{"formula": "Tl2NiCoCl6", "sg": "No. 26", "xc": "r2SCAN+U+rVV10", "density [g/cm³]": 5.20, "energy above competing phases [meV/atom]": 3}
{"formula": "Sr2CoSbO6", "sg": "P-1", "xc": "r2SCAN+U", "largest atomic moment [μB]": 2.98, "magnetisation [T]": 0.00, "lead of parallel spins over the best other order [meV per magnetic atom]": -51}
{"formula": "CsCaCl3", "sg": "No. 167", "xc": "an optimally tuned hybrid with spin-orbit coupling", "calculated band gap [eV]": 9.04}
{"formula": "Ba11Gd4O17", "sg": "No. 2", "xc": "r²SCAN", "energy of formation [eV/atom]": -2.99}
{"formula": "VCoRhSi", "sg": "F-43m", "xc": "r²SCAN", "net moment [μB/atom]": 0.75}
{"formula": "Sc3AlN", "sg": "Pm-3m", "xc": "PBE", "shear modulus [GPa]": 86, "Young's modulus [GPa]": 205, "observed": "Young's modulus 249 GPa (cubic)"}
{"formula": "Mg3SiS4Br2", "sg": "No. 62", "xc": "r²SCAN", "volume [Å³/atom]": 21.8}
{"formula": "KNaO", "sg": "No. 15", "xc": "PBE", "net moment [μB/atom]": 0.00}
{"formula": "NaBeP", "sg": "No. 129", "xc": "HSE06", "calculated least direct gap [eV]": 2.29, "density [g/cm³]": 2.22}
{"formula": "VFe4Zn3C", "sg": "No. 123", "xc": "PBE", "largest atomic moment [μB]": 1.83, "magnetisation [T]": 0.00, "size of the spin polarisation at Fermi level [%]": 0.0, "lead of parallel spins over the best other order [meV per magnetic atom]": -26}
{"formula": "MnReCl6", "sg": "No. 146", "xc": "r2SCAN with spin-orbit coupling in second variation", "anisotropy constant K in r2SCAN [MJ/m³]": -0.58, "anisotropy energy per magnetic atom in r2SCAN [meV]": -0.350, "orbital moment of the most magnetic atom in r2SCAN [μB]": 0.005}
{"formula": "beta-TaON", "sg": "P21/c", "xc": "PBEsol", "rise of pressure for each kelvin at fixed volume and 300 K by PBEsol [MPa/K]": 3.62}
{"formula": "K3Fe8F24", "sg": "No. 5", "xc": "r2SCAN+U+rVV10", "calculated band gap [eV]": 0.34}
{"formula": "LaBe2Si2", "sg": "No. 139", "xc": "r²SCAN", "energy of formation [eV/atom]": -0.37}
{"formula": "Nb5GaSb2", "sg": "No. 140", "xc": "r²SCAN", "density [g/cm³]": 8.84, "energy above competing phases [meV/atom]": 9, "cohesive energy [eV/atom]": 5.40, "states at Fermi level [per eV per atom]": 0.45}
{"formula": "V3CP", "sg": "Cmcm", "xc": "r²SCAN", "energy of formation [eV/atom]": -0.79}
{"formula": "LiCo2O3", "sg": "C2/m", "xc": "r2SCAN+U", "largest atomic moment [μB]": 2.57, "magnetisation [T]": 0.00, "lead of parallel spins over the best other order [meV per magnetic atom]": -24}
{"formula": "Ca3Mn4Si4", "sg": "No. 139", "xc": "r²SCAN", "volume [Å³/atom]": 19.3}
{"formula": "K2OsSnH6", "sg": "No. 225", "xc": "r²SCAN", "net moment [μB/atom]": 0.00}
{"formula": "LiCaP", "sg": "No. 189", "xc": "LAK", "energy of formation [eV/atom]": -1.14}
{"formula": "LiCaBi", "sg": "No. 62", "xc": "r2SCAN+rVV10", "volume [Å³/atom]": 25.6}
{"formula": "LuIrGa2", "sg": "No. 63", "xc": "r²SCAN", "volume [Å³/atom]": 17.5}
{"formula": "Na4Fe5O10", "sg": "No. 2", "xc": "r2SCAN+U", "remark": "the magnetic order is undecided", "largest atomic moment [μB]": 3.96, "magnetisation [T]": 0.22, "lead of parallel spins over the best other order [meV per magnetic atom]": -3.2}
{"formula": "TiMnRuSb", "sg": "No. 216", "xc": "r²SCAN", "volume [Å³/atom]": 14.5}
{"formula": "MnV2O6", "sg": "No. 139", "xc": "r2SCAN+U", "volume [Å³/atom]": 28.5, "observed": "MnV2O6 (C2/m): volume 11.39 Å³/atom (diffraction)"}
{"formula": "MnPoBr6", "sg": "C2", "xc": "r2SCAN+U+rVV10", "energy of formation [eV/atom]": -0.80}
{"formula": "Sr2CuPdO4", "sg": "No. 11", "xc": "r2SCAN+rVV10", "calculated least direct gap [eV]": 0.95}
{"formula": "ordered Cs0.75Li0.25Au", "sg": "No. 217", "xc": "PBE", "density [g/cm³]": 6.15, "energy above competing phases [meV/atom]": 154, "cohesive energy [eV/atom]": 2.21}
{"formula": "NbWNi2B2", "sg": "No. 26", "xc": "PBE", "volume [Å³/atom]": 10.7}
{"formula": "LiCu3S2", "sg": "P1", "xc": "r²SCAN", "density [g/cm³]": 4.09, "cohesive energy [eV/atom]": 3.66}
{"formula": "U2IrC2", "sg": "No. 139", "xc": "r²SCAN", "shear modulus [GPa]": 60, "Young's modulus [GPa]": 163}
{"formula": "Cs2PoCl6", "sg": "No. 225", "xc": "r2SCAN+rVV10", "density [g/cm³]": 4.00, "observed": "density 3.82 g/cm³ (face-centered cubic)"}